Calculated properties

UZr3C4 in I4_132, no. 214 by r²SCAN => D_calc 8.51 g/cm^3, formation energy with respect to competing phases -6 meV per atom, E_coh per atom 7.46 eV per atom, DOS at EF 0.28 per eV per atom
Ge7Se12F4 in I-4, no. 82 by HSE06+D3 => mean atomic volume 24.1 A^3/atom
Ba4Fe6O12(SeO4) in I-43m, no. 217 by r²SCAN+rVV10 => bulk modulus 68 GPa
Ca8Sb4H2IBr in I422, no. 97 by r²SCAN => D_calc 3.30 g/cm^3, E_coh per atom 3.15 eV per atom
Sc3V6C8 in R-3, no. 148 by r²SCAN => formation energy -0.68 eV per atom
Ti6PoS14(0001) surface in R-3, no. 148 by r²SCAN+rVV10 => ionisation energy 6.42 eV
CdZnBe3S5 in P2_1, no. 4 by HSEsol => mean atomic volume 16.8 A^3/atom
Mg2GeSe4 in I-4 by HSE06 => calculated minimum vertical gap between the valence and conduction bands 2.61 eV, calculated band gap including spin-orbit coupling 2.48 eV; vs observed: Mg2GeSe4 (orthorhombic, Pnma): band gap 2.02 eV (single crystal)
In7Te8Cl5 in P321, no. 150 by HSE06 => calculated band-gap energy 1.62 eV
Ca4Al2Sb2Te3 in R-3m, no. 166 by r²SCAN+rVV10 => net magnetization 0.00 μB per atom
L21 Ni2ZnGe by PBEsol => shear modulus G 42 GPa, Young's modulus 117 GPa
CaSe(01-12) surface in R-3m, no. 166 by r²SCAN => E_surf 0.65 J/m2
Ba2YCu3O6 in P4/mmm by r²SCAN => maximum local magnetic moment 0.58 Bohr magnetons, net magnetization 0.00 T, abs((N_↑ − N_↓)/(N_↑ + N_↓)) at EF 0.00 %, magnetic energy difference ΔE = E_other − EFM (lowest-energy other order) -37 meV per magnetic atom; vs observed: Ba2YCu3O6 (tetragonal, P4/mmm): ordered moment 0.64 μB (for Cu, Cu(2) plane site, neutron diffraction)
KThPt4 in R32, no. 155 by r²SCAN => shear modulus G 24 GPa, Young's modulus 64 GPa
V5W3Re10Al2(112) surface in I4/mmm, no. 139 by r²SCAN => electron work function 4.05 eV
In2Ti6N7 in P6_3/mmc, no. 194, neutral vacant In site, In-rich regime by r²SCAN => energy of formation 0.43 eV
Ta3W2PdSb in I4/mmm, no. 139 by r²SCAN => formation energy -0.12 eV per atom
SbAsO5 in C2 by r²SCAN+rVV10 => mean atomic volume 10.4 A^3/atom; vs observed: SbAsO5 (P212121): volume 14.04 Å³/atom (diffraction)
Cs5Ge3 in P1, no. 1 by r²SCAN (remark: the magnetic order is undecided) => net magnetization 0.06 μB per atom
GaVI2Br in Cmcm, no. 63 by r²SCAN+rVV10 (remark: the magnetic order is undecided) => maximum local magnetic moment 2.59 Bohr magnetons, net magnetization 0.23 T, magnetic energy difference ΔE = E_other − EFM (lowest-energy other order) 1 meV per magnetic atom
Co9Ga8Sb2 in P-1, no. 2 by r²SCAN => D_calc 9.03 g/cm^3, formation energy with respect to competing phases 121 meV per atom, E_coh per atom 3.76 eV per atom, DOS at EF 0.30 per eV per atom
Th2SnS5 in Pnma by r²SCAN => bulk modulus 69 GPa
Hf4SbN4Te(001) surface in P2/m, no. 10 by r²SCAN => electron work function 4.56 eV
BaAgAl4Si2 in R-3m, no. 166 by r²SCAN => D_calc 3.86 g/cm^3, E_coh per atom 3.79 eV per atom, DOS at EF 0.192 per eV per atom